DFT results

Crystal  Symmetry  Theory  Remark  Result  experimental value
Sr$_{3}$ScZr$_{2}$As$_{6}$  C2/m  r2SCAN+rVV10  -  absorption of a small sphere in water (400 to 700 nm) 18 μm²/μm³; absorption of a small sphere in water (700 to 1350 nm) 6.5 μm²/μm³  -
TiTaAlC  P6$_{3}$mc  DFT (r2SCAN)  -  unscreened plasma energy of free electrons 3.82 eV; least unscreened plasma energy over polarisations 3.64 eV; lowest plasmon 19.03 eV; sunlight absorbed by an opaque piece 49 %; daylight through a 10 nm film 32 %; width of hyperbolic range 0.00 eV  -
Hf4Ir7Ga6  Im-3m  DFT (r2SCAN)  -  field gradient Vzz (Hf) 35.9 ×10²¹ V/m²; field gradient's asymmetry (Hf) 0.00; quadrupole coupling size (Hf) 2928 MHz; highest NQR line (Hf) 627 MHz; field gradient Vzz (Ga) -3.27 ×10²¹ V/m²; field gradient's asymmetry (Ga) 0.00  -
MnZr$_{2}$N$_{3}$  Immm  DFT (r2SCAN)  -  electrons per atom (filled shells, Mn 3d) 5.5; band centre from the Fermi level (filled shells, Mn 3d) -3.34 eV; electrons per atom (filled shells, Zr 4d) 2.3; band centre from the Fermi level (filled shells, Zr 4d) -4.60 eV; electrons per atom (filled shells, N 2p) 4.2; band centre from the Fermi level (filled shells, N 2p) -5.21 eV  -
Ti$_{4}$Mn$_{2}$Zn$_{3}$C$_{3}$  C2/c  DFT (r2SCAN)  -  nearest neighbours (Mn–C) 2.04 Å; nearest neighbours (Ti–C) 2.08 Å; nearest neighbours (Zn–Zn) 2.63 Å  -
Hf$_{3}$CrCo$_{8}$  R3m  DFT (r2SCAN)  -  electrons per atom (filled shells, Hf 5d) 3.2; band centre from the Fermi level (filled shells, Hf 5d) -2.74 eV; electrons per atom (filled shells, Cr 3d) 5.1; band centre from the Fermi level (filled shells, Cr 3d) -1.59 eV; electrons per atom (filled shells, Co 3d) 7.8; band centre from the Fermi level (filled shells, Co 3d) -2.54 eV  -
wurtz-kesterite Ag$_{2}$ZnSiS$_{4}$  -  hybrid DFT (HSE06)  -  calculated least direct gap 3.07 eV; calculated band gap with spin-orbit coupling 2.95 eV  optical gap 3.28 eV (at an unstated temperature, by diffuse reflectance spectroscopy), band gap 3.28 eV (monoclinic, direct)
ScHfAu$_{2}$Ga$_{2}$  P$\bar{6}$m2  DFT (r2SCAN)  -  field gradient Vzz (Sc) -2.54 ×10²¹ V/m²; field gradient's asymmetry (Sc) 0.00; quadrupole coupling size (Sc) 13.5 MHz; highest NQR line (Sc) 2.89 MHz; field gradient Vzz (Hf) -7.53 ×10²¹ V/m²; field gradient's asymmetry (Hf) 0.00  -
PmRhTe  F-43m  hybrid DFT (HSE06)  4f levels left out  calculated band gap 1.20 eV  -
Sc$_{6}$As$_{5}$Te  C2/m  DFT (r2SCAN)  -  shear modulus 60.0 GPa; Young's modulus 147 GPa; Poisson ratio 0.22; density 5.02 g/cm³; hydrostatic bulk modulus 87.7 GPa; universal anisotropy index 0.35  -
Ca$_{8}$Au$_{2}$Sn  C2/m  DFT (r2SCAN)  -  resistivity times mean free path along worst axis 49.7 ×10⁻¹⁶ Ω m²  -
Mo$_{2}$FePt  P4/mmm  DFT (r2SCAN)  -  mean interband ε2 from 800 to 2500 nm 54  -
CdAl4As4Se  R3m  DFT (r2SCAN)  -  mean Bader basin volume (Cd) 21.8 Å³; mean Bader basin volume (Al) 7.5 Å³; mean Bader basin volume (As) 38.5 Å³; mean Bader basin volume (Se) 32.7 Å³  -
Zr$_{2}$Pt$_{2}$Ga  C2/c  DFT (r2SCAN)  -  electrons per atom (filled shells, Ga 4p) 2.6; band centre from the Fermi level (filled shells, Ga 4p) -3.13 eV  -
Y$_{3}$RhPt$_{2}$In$_{3}$  P$\bar{6}$2m  DFT (r2SCAN)  -  states at the Fermi level per eV per atom of its element (Y 4d) 1.04; states at the Fermi level per eV per atom of its element (Rh 4d) 0.58; states at the Fermi level per eV per atom of its element (Pt 5d) 0.20; states at the Fermi level per eV per atom of its element (In 5s) 0.028; states at the Fermi level per eV per atom of its element (In 5p) 0.76  -
Zr$_{3}$RhPd$_{2}$Zn$_{3}$  P$\bar{6}$2m  DFT (r2SCAN)  -  nearest neighbours (Rh–Zn) 2.62 Å; nearest neighbours (Pd–Zn) 2.65 Å; nearest neighbours (Zr–Rh) 2.78 Å  -